Computed values

With a hybrid's calculation of manganese's light (HSE06 ΔSCF on r2SCAN+U's structure, scaled to measurement), we obtain for Cs3CdCl5 (I4/mcm) an energy of Mn²⁺'s emission of 2.26 eV. With a hybrid's calculation of manganese's light (HSE06 ΔSCF on r2SCAN+U's structure, scaled to measurement), we obtain for LiZn2GaO4 (lithium zinc gallium oxide) (No. 31) an energy of Mn²⁺'s emission of 2.34 eV. With a hybrid's calculation of manganese's light (HSE06 ΔSCF on r2SCAN+U's structure, scaled to measurement), we obtain for grossite CaAl4O7 (ion: Mn2+) an energy of Mn²⁺'s emission of 2.26 eV. Calculations on BaZnBr4 (Pnna) with a hybrid's calculation of manganese's light (HSE06 ΔSCF on r2SCAN+U's structure, scaled to measurement) yield an energy of Mn²⁺'s emission of 2.25 eV. Calculations on Ba2Mg(BO3)2 (R-3m) with a hybrid's calculation of manganese's light (HSE06 ΔSCF on r2SCAN+U's structure, scaled to measurement) yield an energy of Mn²⁺'s emission of 2.05 eV. Calculations on BaZnSiO4 (P63) with a hybrid's calculation of manganese's light (HSE06 ΔSCF on r2SCAN+U's structure, scaled to measurement) yield an energy of Mn²⁺'s emission of 2.24 eV. With a hybrid's calculation of manganese's light (HSE06 ΔSCF on r2SCAN+U's structure, scaled to measurement), we obtain for ZnSO4 (Pnma) an energy of Mn²⁺'s emission of 1.80 eV. With a hybrid's calculation of manganese's light (HSE06 ΔSCF on r2SCAN+U's structure, scaled to measurement), we obtain for CsCdP3O9 (No. 62) an energy of Mn²⁺'s emission of 2.30 eV. With a hybrid's calculation of manganese's light (HSE06 ΔSCF on r2SCAN+U's structure, scaled to measurement), we obtain for BaMgZnCl6 (barium magnesium zinc chloride) (No. 7) an energy of Mn²⁺'s emission of 1.93 eV. Calculations on CsCaPO4 (R3) with a hybrid's calculation of manganese's light (HSE06 ΔSCF on r2SCAN+U's structure, scaled to measurement) yield an energy of Mn²⁺'s emission of 2.48 eV. Calculations on Ca3(CN2)S2 (No. 164) with a hybrid's calculation of manganese's light (HSE06 ΔSCF on r2SCAN+U's structure, scaled to measurement) yield an energy of Mn²⁺'s emission of 2.11 eV. Calculations on Sr2ZnF6 (strontium zinc fluoride) (No. 15) with a hybrid's calculation of manganese's light (HSE06 ΔSCF on r2SCAN+U's structure, scaled to measurement) yield an energy of Mn²⁺'s emission of 2.17 eV.